Crystal & Symmetry & System & Theory & Result & measured \\
\hline
TiSi$_{5}$C$_{6}$ & #156 & V$_{Si}^{0}$ (site 2 of 5), cell size N$_{atoms}$ = 48 & PBEsol & calculated largest energy gap near the Fermi level 0.396 eV; calculated ε(lowest unoccupied) − ε(highest occupied) 0.396 eV & - \\
YCdInO$_{4}$ & #160 & O$_{i}^{0}$, cell size N$_{atoms}$ = 28 & HSE06@PBE & calculated largest energy gap near the Fermi level 2.473 eV; calculated ε(lowest unoccupied) − ε(highest occupied) 2.473 eV & - \\
Na2H6SeSO10 & P1, no. 1 & - & PBE0+D3(BJ) & calculated largest energy gap near the Fermi level 6.814 eV; calculated ε(lowest unoccupied) − ε(highest occupied) 6.814 eV & - \\
wurtzite ZnSe & - & Cu$_{Zn}$, 8.33% Cu-doped, under +2% (0001) epitaxial strain & HSE06 & calculated largest energy gap near the Fermi level 1.929 eV; calculated ε(lowest unoccupied) − ε(highest occupied) 0.000 eV & undoped ZnSe (wurtzite, P63mc): band gap 2.83 eV (300 K, direct) \\
NaSrAs & P-62m & Se substituting for As (next to 6 Na and 3 Sr), 1 in 9 & HSE06 & calculated largest energy gap near the Fermi level 1.019 eV; calculated ε(lowest unoccupied) − ε(highest occupied) 0.000 eV; total magnetic moment per cell 1 μB; largest local magnetic moment (spin contribution) 0.014 μB & - \\
ordered Hg$_{0.5}$Zn$_{0.5}$S & #186 & - & HSE06@PBE & calculated largest energy gap near the Fermi level 1.449 eV; calculated ε(lowest unoccupied) − ε(highest occupied) 1.449 eV & - \\
SnPbGe$_{2}$Se$_{4}$ & #6 & at a (001) biaxial strain of +2.25%, indices referred to the ordered structure's axes & r2SCAN+rVV10 & calculated largest energy gap near the Fermi level 1.015 eV; calculated ε(lowest unoccupied) − ε(highest occupied) 1.015 eV & - \\
argutite (GeO$_{2}$) & - & N$_{O}$, 1-in-16 replacement & HSE06@PBE & calculated largest energy gap near the Fermi level 2.791 eV; calculated ε(lowest unoccupied) − ε(highest occupied) 2.791 eV; total magnetic moment per cell 1 μB; largest local magnetic moment (spin contribution) 0.304 μB & undoped GeO2 (rutile, P42/mnm): band gap 4.68 eV (10 K, optical absorption) \\
In2GaAlP4 & I-4 & neutral In-on-Al antisite, 32-atom cell & PBEsol & calculated largest energy gap near the Fermi level 1.342 eV; calculated ε(lowest unoccupied) − ε(highest occupied) 1.342 eV & undoped Al0.25Ga0.25In0.5P (alloy, F-43m): band gap 2.25 eV (disordered alloy, at direct-indirect crossover composition) \\
CaCl2-type TiO$_{2}$ & - & H$_{O}$, 6.25% H-doped, under -1.5% (100) epitaxial strain & LDA & calculated largest energy gap near the Fermi level 2.036 eV; calculated ε(lowest unoccupied) − ε(highest occupied) 0.000 eV & undoped TiO2 (phase not stated): band gap 3.0 eV (bulk) \\
wurtzite GaN & - & Ga$_{i}^{0}$, cell size N$_{atoms}$ = 36 & PBEsol & calculated largest energy gap near the Fermi level 1.039 eV; calculated ε(lowest unoccupied) − ε(highest occupied) 0.000 eV & undoped GaN (hexagonal, P63mc): band gap 3.4 eV \\
ordered In$_{0.5}$Al$_{1.5}$O$_{3}$ & #146 & V$_{Al}^{0}$ (site 2 of 3), cell size N$_{atoms}$ = 40 & PBEsol & calculated largest energy gap near the Fermi level 3.603 eV; calculated ε(lowest unoccupied) − ε(highest occupied) 0.000 eV & - \\